Simulation summary

monoclinic Ga<sub>2</sub>N<sub>5</sub>Sc<sub>3</sub> in C2/m, no. 12, +3% (010) biaxial strain, out-of-plane dimension fixed
functional: r2SCAN
mean electron mass: 0.51 electron masses

cubic AuV in Pm-3m, no. 221
functional: PBEsol
net moment: 1.1 μB per atom

tetragonal AlNbO<sub>6</sub>Sr<sub>2</sub> in P4/mmm, no. 123
functional: PBEsol
energy of formation: -3.1 eV per atom

Mg2ZnHg4Te7 in R3m
functional: AM05
remark: doubtful: it includes the strain energy of another functional's geometry
energy of formation: -0.4 eV per atom

Ir4N in Pm-3m
functional: PBEsol
volume: 13 Å³ per atom

orthorhombic AuCu<sub>4</sub>Rh in Pmmm, no. 47, +3% (001) biaxial strain, out-of-plane dimension fixed
functional: optPBE-vdW
calculated band gap: 0.0 eV

orthorhombic Co<sub>3</sub>InY<sub>3</sub> in Cmcm, no. 63
functional: r2SCAN
remark: doubtful: two programs disagree under PBEsol
net moment: 0.3 μB per atom

cubic CaH<sub>2</sub> in Fm-3m, no. 225
functional: r2SCAN+D3(BJ)
volume: 13 Å³ per atom
experiment: CaH2 (Pnma): volume = 12.23 Å³/atom (293 K, diffraction)

RhCo5 in C2/m
functional: SevenNet-l3i5 (machine-learned potential)
volume: 11 Å³ per atom

rhombohedral Cl<sub>6</sub>ITl in R-3m, no. 166
functional: r2SCAN
hole mass (harmonic mean over directions): 2.092 m_e

orthorhombic FeV<sub>15</sub> in Cmmm, no. 65
functional: MS0
density of states within about 0.4 eV of the Fermi level: 1.443 states/eV per atom

triclinic AlGa<sub>2</sub>HfZn<sub>3</sub> in P1, no. 1
functional: PBEsol
volume: 17 Å³ per atom

hexagonal CeHI<sub>2</sub> in P6<sub>3</sub>/mmc, no. 194
functional: rev-vdW-DF2+SOC
density of states within about 0.2 eV of the Fermi level: 1.673 states/eV per atom
largest spin moment on one atom: 0.915 μB
largest orbital moment on one atom, in size: 0.842 μB

TiCr5Al2 in P-4m2
functional: r2SCAN
remark: doubtful
mean distance to the nearest neighbour: 2.372 Å

monoclinic Au<sub>2</sub>Sc<sub>3</sub>Zn<sub>4</sub> in C2/m, no. 12
functional: SevenNet-0 (machine-learned potential)
volume: 18 Å³ per atom

monoclinic Cu<sub>2</sub>GeHgSe<sub>2</sub>Te<sub>2</sub> in C2, no. 5
functional: SG4
remark: doubtful: it includes the strain energy of another functional's geometry
energy of formation: -0.1 eV per atom

rock-salt CaO in Fm-3m, -2.4% uniaxial strain along [110]
functional: LDA
calculated smallest direct gap: 3.768 eV
experiment: unstrained CaO (Fm-3m): smallest direct gap = 7.08 eV (assigned to Γ though others put the least direct gap at X, at an unstated temperature)

tetragonal Mn<sub>3</sub>Pd<sub>12</sub>V in P4/mmm, no. 123
functional: PBEsol
net moment: 0.8 μB per atom

hexagonal PuSi<sub>2</sub> in P6/mmm, no. 191
functional: PBEsol
remark: not the ground state
lowest optical phonon at the zone centre (negative if imaginary): 120.2 cm⁻¹

tetragonal Co<sub>4</sub>FeRe<sub>3</sub> in I4/mmm, no. 139
functional: PBEsol
volume: 12 Å³ per atom

hexagonal Al<sub>6</sub>Ga<sub>2</sub>Rh in P-62m, no. 189
functional: MGGAC
density of states within about 0.2 eV of the Fermi level: 0.242 states/eV per atom

orthorhombic Cu<sub>2</sub>InSn in Amm2, no. 38
functional: PET-OMat-S (machine-learned potential)
energy of formation: 0.0 eV per atom

tetragonal BGaN<sub>2</sub> in P-4m2, no. 115
functional: vdW-DF2
hole mass (harmonic mean over directions): 0.583 m_e

tetragonal Ga<sub>2</sub>Mn<sub>2</sub>Sm in I4/mmm, no. 139
functional: HISS
remark: not the ground state
net moment: 2.6 μB per atom